Computed values

DFT (r2SCAN) predicts that tetragonal C2 F5 Fe4 Li5 V2 in P4/nmm has an atomic volume of 9 Å3/atom.
DFT-PBEsol predicts that monoclinic La2 N4 S1 Si2 in P2_1 has an atomic volume of 15 Å3/atom.
hybrid DFT (HSE06) predicts that calcite-type AlBO3 has an atomic volume of 8 Å3/atom. Measurements on AlBO3 (R-3c) find a volume of 7.91 Å³/atom (diffraction).
DFT (r2SCAN) predicts that orthorhombic As1 O4 Sc1 in Cmmm has an atomic volume of 11 Å3/atom.
DFT (r2SCAN) predicts that RhZnIn2 in P42/mnm has an atomic volume of 21 Å3/atom.
DFT (r2SCAN) predicts that hexagonal K1 N6 Zr5 in P-6m2 has an atomic volume of 13 Å3/atom.
DFT (r2SCAN) gives orthorhombic O4 Pt1 Sn1 in Pnma an atomic volume of 13 Å3/atom.
rev-vdW-DF2 gives orthorhombic As2 Se4 Si1 in Pccm an atomic volume of 27 Å3/atom.
DFT (r2SCAN) gives rhombohedral Ca2 In1 Rh3 in R-3m an atomic volume of 19 Å3/atom.
r2SCAN+rVV10 gives hexagonal ordered Ga0.5Al0.5Te in P6_3mc an atomic volume of 31 Å3/atom.
DFT (r2SCAN) predicts that monoclinic Ba1 Ca1 N3 Ta1 in P2_1/c has an atomic volume of 18 Å3/atom.
DFT (r2SCAN) gives monoclinic In2 P12 Zn15 in C2/c an atomic volume of 19 Å3/atom.
DFT (r2SCAN) gives CaPtO3 in P21/m an atomic volume of 12 Å3/atom. Experiment gives CaPtO3 (Cmcm) a volume of 11.40 Å³/atom (diffraction).
r2SCAN+rVV10 predicts that orthorhombic Be1 Hf1 Te1 in Cmcm has an atomic volume of 20 Å3/atom.
DFT-PBEsol predicts that CuNb3O8 in P1 has an atomic volume of 14 Å3/atom. As measured, CuNb3O8 (P21/c) has a volume of 11.67 Å³/atom (diffraction).
hybrid DFT (HSE06) predicts that monoclinic Al4 O9 Rh2 in C2/m has an atomic volume of 10 Å3/atom.
vdW-DF3-opt2 predicts that rhombohedral In3 Te9 Y4 in R-3m has an atomic volume of 33 Å3/atom.
DFT-PBEsol predicts that hexagonal La1 Tl2 in P6_3/mmc has an atomic volume of 29 Å3/atom.
DFT (r2SCAN) predicts that Ta6Fe7 in R-3m has an atomic volume of 14 Å3/atom.
DFT (r2SCAN) gives monoclinic ordered ZnSiAs0.5P1.5 in C2 an atomic volume of 20 Å3/atom.
DFT (r2SCAN) gives KLi2As in Pmmn an atomic volume of 23 Å3/atom.
hybrid DFT (HSE06) predicts that Na6LaSb3 in R-3m has an atomic volume of 27 Å3/atom.
DFT (r2SCAN) predicts that orthorhombic Cd6 Pt6 Rb1 in Immm has an atomic volume of 19 Å3/atom.
DFT (r2SCAN) predicts that O3-NaTiO2 in R-3m has an atomic volume of 11 Å3/atom.
r2SCAN+rVV10 predicts that orthorhombic S2 Sb2 Te1 in Pnma has an atomic volume of 29 Å3/atom.
r2SCAN+rVV10 gives rhombohedral Ag2 Cd1 Ga12 Te20 in R3 an atomic volume of 31 Å3/atom.
r2SCAN+rVV10 gives Be4PoTe3 in R3m an atomic volume of 23 Å3/atom.
SCAN predicts that BaLaIr3Ge5 in P4mm has an atomic volume of 20 Å3/atom.
r2SCAN+rVV10 predicts that hexagonal Al1 Dy3 S7 Sc1 in P6_3 (nonmagnetic calculation) has an atomic volume of 23 Å3/atom.
r2SCAN+rVV10 predicts that orthorhombic ordered Cd0.5Zn0.5As2 in F222 has an atomic volume of 23 Å3/atom.
DFT (r2SCAN) gives Be7SiN6 in P42/nnm an atomic volume of 7 Å3/atom.
DFT (r2SCAN) predicts that tetragonal As4 Ge3 in I-42m has an atomic volume of 23 Å3/atom.